We ran DFT (r2SCAN) on NbZrHfVO8 (I-4) (at 6 GPa) and found that its unit-cell parameter a is 4.958 Å, its unit-cell edge length c is 10.23 Å, its D_calc is 7.152 g/cm³, its average nearest-neighbour interatomic distance is 1.948 Å, its shortest O–neighbor distance in the first coordination shell is 1.888 Å and its maximum distance from O to its first-shell neighbors is 2.247 Å.
We ran DFT-PBE on GaIn2N3 (Cm) (uniaxial [001] strain of +2.4%) and found that its unit-cell parameter a is 12.67 Å, its b-axis length is 3.427 Å, its unit-cell edge length c is 8.402 Å, its D_calc is 6.441 g/cm³, its average nearest-neighbour interatomic distance is 2.064 Å and its shortest Ga–neighbor distance in the first coordination shell is 1.972 Å.
When MoW3S6Te2 (Pm) is calculated with r²SCAN+D3(BJ), the unit-cell parameter a is 5.607 Å, the b-axis length is 3.259 Å, the unit-cell edge length c is 13.14 Å, the D_calc is 7.579 g/cm³, the average nearest-neighbour interatomic distance is 2.450 Å and the lattice angle β of the conventional cell is 92.27 °.
We ran DFT-PBE on NbHfSr2O6 (P4/mmm) (uniaxial [001] strain of +1.5%) and found that its unit-cell parameter a is 5.783 Å, its unit-cell edge length c is 4.161 Å, its D_calc is 6.474 g/cm³, its average nearest-neighbour interatomic distance is 2.212 Å, its shortest Sr–neighbor distance in the first coordination shell is 2.892 Å and its maximum distance from Sr to its first-shell neighbors is 2.917 Å.
In the lab, unstrained MgGeN2 (Pna21) shows a density of 4.41 g/cm³ (X-ray density, X-ray powder diffraction). When MgGeN2 (P21/c) (+2% biaxial strain in the (010) plane) is calculated with DFT-PBEsol, the unit-cell parameter a is 5.649 Å, the b-axis length is 6.391 Å, the unit-cell edge length c is 5.652 Å, the D_calc is 4.069 g/cm³, the average nearest-neighbour interatomic distance is 1.926 Å and the shortest N–neighbor distance in the first coordination shell is 1.890 Å.
When SnZnSeTe (P-6m2) is calculated with r²SCAN+D3(BJ), the unit-cell parameter a is 4.196 Å, the unit-cell edge length c is 18.05 Å, the D_calc is 4.715 g/cm³ and the average nearest-neighbour interatomic distance is 2.646 Å.
When Ge2SbAsTe5 (P3m1) (under biaxial strain of +0.8% in the (0001) plane) is calculated with rev-vdW-DF2, the unit-cell parameter a is 4.246 Å, the unit-cell edge length c is 16.75 Å, the D_calc is 6.220 g/cm³, the average nearest-neighbour interatomic distance is 2.967 Å, the shortest Sb–neighbor distance in the first coordination shell is 3.014 Å and the maximum distance from Sb to its first-shell neighbors is 3.183 Å.
We ran DFT-PBE on Al2V3C (P4_132) and found that its unit-cell parameter a is 6.673 Å.
In experiments on unstrained VB2 (C32 (AlB2 type), P6/mmm), a = 2.998, c = 3.055 Å. In experiments on unstrained VB2 (P6/mmm), the density is 5.05 g/cm³. We ran DFT-PBE on AlB2-type vanadium diboride (uniaxial [1-100] strain of -0.8%) and found that its unit-cell parameter a is 2.979 Å, its unit-cell edge length c is 3.034 Å, its D_calc is 5.143 g/cm³, its average nearest-neighbour interatomic distance is 1.909 Å, its shortest B–neighbor distance in the first coordination shell is 1.719 Å and its maximum distance from B to its first-shell neighbors is 1.726 Å.
When Cd4S3Se (P3m1) is calculated with DFT-PBE, the unit-cell parameter a is 4.245 Å, the unit-cell edge length c is 13.84 Å, the D_calc is 4.803 g/cm³, the average nearest-neighbour interatomic distance is 2.584 Å, the shortest Se–neighbor distance in the first coordination shell is 2.646 Å and the maximum distance from Se to its first-shell neighbors is 2.687 Å.
Measurements on SiO2 (P41212) find a = 4.97, c = 6.93 Å (low cristobalite) and a density of 2.3 g/cm³ (cristobalite, listed as specific gravity). We ran DFT-PBE on alpha-cristobalite silica and found that its unit-cell parameter a is 5.092 Å, its unit-cell edge length c is 7.111 Å, its D_calc is 2.165 g/cm³, its average nearest-neighbour interatomic distance is 1.625 Å and its shortest interatomic distance involving Si is 1.625 Å.
We ran PBE+D3(BJ) on HfTiBr5Cl3 (P1) (+1.5% biaxial strain in the (001) plane) and found that its unit-cell parameter a is 6.294 Å, its b-axis length is 6.455 Å, its unit-cell edge length c is 7.583 Å, its D_calc is 4.093 g/cm³, its average nearest-neighbour interatomic distance is 2.416 Å and its shortest Cl–neighbor distance in the first coordination shell is 2.191 Å.
When Sn2NiCu5 (Pm) (uniaxial [001] strain of -0.8%) is calculated with DFT-PBEsol, the unit-cell parameter a is 4.695 Å, the b-axis length is 4.293 Å, the unit-cell edge length c is 5.360 Å, the D_calc is 9.437 g/cm³, the average nearest-neighbour interatomic distance is 2.576 Å and the shortest Cu–neighbor distance in the first coordination shell is 2.543 Å.
When Mn2CaSb2 (P-3m1) is measured, a = 4.536, c = 7.493 Å (single crystal, single-crystal XRD). We ran DFT-PBE on Mn2CaSb2 (P-3m1) and found that its unit-cell parameter a is 4.459 Å, its unit-cell edge length c is 7.464 Å, its D_calc is 5.084 g/cm³, its average nearest-neighbour interatomic distance is 2.762 Å, its shortest Mn–neighbor distance in the first coordination shell is 2.650 Å and its maximum distance from Mn to its first-shell neighbors is 3.074 Å.
We ran DFT-PBEsol on Hf2Ti5N7 (Immm) (-2.4% biaxial strain in the (001) plane) and found that its unit-cell parameter a is 2.968 Å, its b-axis length is 4.209 Å, its unit-cell edge length c is 21.60 Å, its D_calc is 8.546 g/cm³, its average nearest-neighbour interatomic distance is 2.097 Å and its shortest Hf–neighbor distance in the first coordination shell is 2.105 Å.
We ran DFT-PBEsol on InAl2PAs2 (Cm) and found that its unit-cell parameter a is 13.45 Å, its b-axis length is 4.052 Å, its unit-cell edge length c is 5.739 Å, its D_calc is 4.100 g/cm³, its average nearest-neighbour interatomic distance is 2.434 Å and its lattice angle β of the conventional cell is 115.1 °.